Calculated properties

Ti2NAs (space group P63/mmc), on the lattice of Ti2NP
functional: HSE
calculated electronic band gap: 0.00 eV

silver aluminum selenide (AgAlSe2) (space group P3m1), uniaxial strain ε = -1.5% along [1-100]
functional: GGA-PBEsol
calculated electronic band gap: 0.86 eV
lab value: unstrained AgAlSe2 (I-42d): band gap = 2.55 eV

Co6In2CN (space group Fm-3m)
functional: PBEsol+DMFT
calculated electronic band gap: 0.00 eV

Lu3FeSb (space group P4/mmm), on the lattice of La3FeSb
functional: r²SCAN
calculated electronic band gap: 0.00 eV

PbCdTeO6 (space group P312), lattice fixed to that of CdSnTeO6
functional: DD-RSH-CAM
calculated electronic band gap: 3.90 eV

InS (space group R-3m), -3% biaxial strain in the (0001) plane, other dimensions held
functional: B1WC
calculated electronic band gap: 2.08 eV
lab value: unstrained InS (orthorhombic, Pnnm): band gap = 1.9 eV

TaBiSr2O6 (space group C2/m)
functional: r2SCAN+D3(BJ)
calculated electronic band gap: 2.73 eV

NiRh2Sc (space group P4/mmm), lattice fixed to that of ScRh2Pt
functional: GGA-PBEsol
calculated electronic band gap: 0.00 eV

rhombohedral lanthanum aluminate, (0001) in-plane biaxial strain of -4.5%, no out-of-plane cell relaxation
functional: vdW-DF-cx
calculated electronic band gap: 3.48 eV
lab value: unstrained LaAlO3 (perovskite, R-3c): band gap = 5.6 eV

Cd4SnS2Te3 (space group R3m)
functional: TASK
calculated electronic band gap: 1.36 eV

In6GaN2As5 (space group R3m)
functional: HISS
calculated electronic band gap: 0.00 eV

Hg2Mg2Se3Te (space group R3m), lattice fixed to that of Cd2Hg2Se3Te
functional: SOGGA
calculated electronic band gap: 0.00 eV

NbAgCo4 (space group F-43m), on the lattice of NbAgCu4
functional: WC
calculated electronic band gap: 0.00 eV

Al4PAs3 (space group Amm2), at 6 GPa
functional: HSE
calculated electronic band gap: 1.85 eV

PdHf2N (space group P63/mmc)
functional: DFT-LDA
calculated electronic band gap: 0.00 eV

InSc3 (space group P63/mmc), lattice fixed to that of Ti3In
functional: r²SCAN
calculated electronic band gap: 0.00 eV

TaMo2CrO6 (space group R3)
functional: PBEsol+DMFT
calculated electronic band gap: 0.00 eV

Zn3CdS2Se2 (space group Amm2), lattice fixed to that of MgZn3S2Se2
functional: GGA-PBEsol
calculated electronic band gap: 1.16 eV

Mg3WP3 (space group Cmcm)
functional: r2SCAN+rVV10
calculated electronic band gap: 0.00 eV

Ge3SiO8 (space group Pmmm)
functional: AK13
calculated electronic band gap: 3.29 eV

Ca4SbTe2Cl (space group I4/mmm)
functional: r2SCAN50
calculated electronic band gap: 4.09 eV

ScAl3N4 (space group Amm2), -0.8% uniaxial strain along [010]
functional: DD-r2SCANH
calculated electronic band gap: 4.71 eV

Mn4Fe2AlPb (space group I4/mmm)
functional: DFT-LDA
remark: doubtful: it relaxed to a cell whose proportions differ from the given one's by over 8%
calculated electronic band gap: 0.00 eV

Zr2N2O (space group I4/mmm), biaxially strained by -0.8% in the (001) plane
functional: TASK
calculated electronic band gap: 2.53 eV